Calculated properties

When HfSSe (C2/m, no. 12) (at 1.5 GPa) is calculated with r2SCAN+rVV10 (remark: without LO-TO splitting), the top optical phonon is 319 cm⁻¹.

When yttrium scandium indium nitride (YSc$_2$In$_2$N$_5$) (Imm2, no. 44) (+1% biaxial strain in the (001) plane) is calculated with LDA (remark: without LO-TO splitting), the top optical phonon is 601 cm⁻¹.

When ordered AlP$_{0.25}$As$_{0.75}$ (I-42m, no. 121) is calculated with PBE+D3(BJ) (remark: without LO-TO splitting), the top optical phonon is 413 cm⁻¹.

When Y2ScInN4 (Cm) (+2% biaxial strain in the (001) plane) is calculated with GGA-PBEsol (remark: without LO-TO splitting), the top optical phonon is 585 cm⁻¹.

We ran GGA-PBEsol on CuPt-type In$_{0.5}$Ga$_{0.5}$P (remark: without LO-TO splitting) and found that its top optical phonon is 352 cm⁻¹. Experimentally, In0.5Ga0.5P (alloy, F-43m) has a highest zone-centre phonon of 372 cm⁻¹ (infrared transmission).

When a sheet of BiSBr (-0.75% biaxial strain in its plane) is calculated with GGA-PBEsol (remark: without LO-TO splitting), the top optical phonon is 242 cm⁻¹.

When trigonal Te (P3121) (-2% biaxial strain in the (0001) plane) is calculated with PBE+D4 (remark: without LO-TO splitting), the top optical phonon is 134 cm⁻¹. In the lab, unstrained Te (crystalline tellurium, P3121) shows a highest zone-centre phonon of 142 cm⁻¹ (Raman scattering).

When AlN (F-43m) is calculated with MACE-MPA-0 (machine-learned potential) (remark: without LO-TO splitting), the top optical phonon is 617 cm⁻¹. In experiments on AlN (F-43m), the highest zone-centre phonon is 646 cm⁻¹ (film, infrared spectroscopic ellipsometry).